First-principles data

## MgMn$_{5}$As$_{4}$ (#41)
r²SCAN results
cell volume per atom: 21.5 Å³/atom

## SrLaFeO$_{4}$ (#129)
r²SCAN+U results
cell volume per atom: 13.7 Å³/atom

## K$_{4}$SeS$_{2}$ (#166)
r²SCAN+rVV10 results
cell volume per atom: 35.7 Å³/atom

## ordered Cs$_{0.5}$Li$_{0.5}$Br (#129)
r²SCAN+rVV10 results
cell volume per atom: 32.3 Å³/atom

## Na2MnS2 (Ibam)
r²SCAN results
cell volume per atom: 21.1 Å³/atom

## Sr$_{2}$LaBiO$_{6}$ (#4)
PBE results
cell volume per atom: 16.2 Å³/atom

## tetragonal γ-lithium aluminate
r²SCAN results
cell volume per atom: 10.4 Å³/atom
expt.: volume 10.52 Å³/atom (diffraction)

## Li$_{3}$CaSiN$_{3}$ (#2)
r²SCAN results
cell volume per atom: 10.2 Å³/atom

## KLaO$_{2}$ (#166)
HSE06 results
cell volume per atom: 18.6 Å³/atom
expt.: volume 18.49 Å³/atom (diffraction)

## zircon-type ScPO4 (I41/amd)
PBE results
cell volume per atom: 10.8 Å³/atom
expt.: volume 10.50 Å³/atom (diffraction)

## cadmium germanium nitride (CdGeN$_{2}$) (#29)
r²SCAN results
cell volume per atom: 13.1 Å³/atom

## ordered Hf$_{0.5}$Zr$_{0.5}$Pd (#38)
r²SCAN results
cell volume per atom: 18.7 Å³/atom

## Cr$_{3}$CN$_{2}$ (#166)
PBE results
cell volume per atom: 8.1 Å³/atom

## Tb$_{2}$RuS$_{4}$ (#55)
r²SCAN results
cell volume per atom: 20.0 Å³/atom

## VPd$_{2}$ (#71)
r²SCAN results
cell volume per atom: 14.4 Å³/atom
expt.: volume 14.18 Å³/atom (diffraction)

## TlBa$_{2}$BiTe$_{4}$ (#12)
r²SCAN results
cell volume per atom: 39.8 Å³/atom

## Tm$_{2}$HfO$_{4}$Br$_{2}$ (#68)
PBE results
cell volume per atom: 18.8 Å³/atom

## BeSnF$_{4}$ (#11)
r²SCAN+rVV10 results
cell volume per atom: 13.8 Å³/atom

## BaCd$_{2}$As$_{2}$ (#139)
r²SCAN+rVV10 results
cell volume per atom: 26.1 Å³/atom

## ordered Cs$_{0.5}$Na$_{2.5}$P (#71)
LAK results
cell volume per atom: 30.6 Å³/atom

## Mg$_{2}$V$_{3}$N$_{5}$ (#2), NSP calculation
r²SCAN results
cell volume per atom: 9.0 Å³/atom

## SrZn$_{2}$ (#74)
r²SCAN results
cell volume per atom: 23.3 Å³/atom
expt.: volume 24.28 Å³/atom (diffraction)

## Sc3AlO6 (R3)
r²SCANh results
cell volume per atom: 10.7 Å³/atom

## half-Heusler TaRhSn
HSE06 results
cell volume per atom: 19.2 Å³/atom